crystal, space group, system, functional, remark, result, experiment
tetragonal Zr₂NbMo₂C₅, I4/mmm, -, PET-MAD-S 1.6 (machine-learned potential), without LO-TO splitting, maximum zone-center phonon frequency (no LO-TO splitting) 660 cm-1, -
tetragonal CeLi₂P₂, P4/nmm, -, MACE-MPA-0 (machine-learned potential), -, bulk modulus K 51 GPa, -
SnSiNSb, P3m1, at 6 GPa, LDA, -, electronic density of states near the Fermi level (within about 0.2 eV) 0.214 states/eV per atom; average Fermi velocity 5.404 10⁵ m/s, -
rhombohedral HgAlO₂, R-3m, under 8 GPa pressure, PET-MAD-S 1.6 (machine-learned potential), -, cell volume per atom 10.9 Å³ per atom, -
orthorhombic ZrTaTi₂Si₄, Fmmm, -, PBE, -, electronic density of states near the Fermi level (within about 0.4 eV) 0.555 states/eV per atom, -
trigonal ordered Hf₀.₅Zr₀.₅Se₁.₅Te₀.₅, P3m1, (0001) plane strained biaxially by -0.5%, r2SCAN+D3(BJ), -, lattice strain Δd/d0 of the (0001) planes 0.214 %, -
trigonal Y₂O₂S, -, (11-20) plane strained biaxially by +1%, PBE, -, direction-averaged hole mass mh (harmonic mean) 0.973 m_0; strain energy per atom 2.009 meV atom⁻¹; avg. in-plane stress (+ = tension) 2.015 GPa, -
trigonal RuRhCo₂, P3m1, (0001) plane strained biaxially by -0.75%, PBEsol, -, lattice parameter a 2.598 Å; c-axis lattice parameter 8.212 Å; density 11.13 g/cm^3; nearest-neighbor distance averaged over all atoms 2.484 Å; shortest bond length from Co to its first coordination sphere 2.422 Å; maximum first-shell bond length around cobalt 2.598 Å, -
3R-MoSe₂, R3m, (0001) plane strained biaxially by -1.5%, r2SCAN0, -, computed energy band gap 2.03 eV, "MoSe2 (3-layer polytype, R3m): optical gap 1.51 eV (nanostructure, 2 layers, photoluminescence)"
orthorhombic Pb₂TiSnO₆, Pmm2, -, r2SCAN, -, computed energy band gap 2.46 eV, -
rhombohedral MgGeSn₂O₆, R3, -, HSE06, -, computed minimum direct band gap 3.217 eV, -
orthorhombic Fe₃Pt₂Ni₃, Pmmm, +1.5% [100]/[010] shear strain, PBE, -, net spin moment 1.43 μB/atom, -
orthorhombic Tm₂FeGe₃, Pnma, -, PBE, -, cell volume per atom 18.9 Å³ per atom, -
zincblende CuCl, F-43m, -, AM05, -, electron effective mass m* 0.22 m_0, electron mass 0.43 m_e (experimental value from a literature table)
antiferrodistortive SrTiO₃, -, (001) plane strained biaxially by +1.5%, PBEsol, without LO-TO splitting, maximum zone-center phonon frequency (no LO-TO splitting) 807 cm-1, "unstrained SrTiO3 (cubic perovskite, Pm-3m): highest zone-centre phonon 544 cm⁻¹ (single crystal, 300 K, infrared ellipsometry)"
monoclinic ordered W₀.₅Mo₀.₅S₀.₂₅Se₁.₇₅, Cm, -, r2SCAN+rVV10, -, computed energy band gap 0.87 eV, -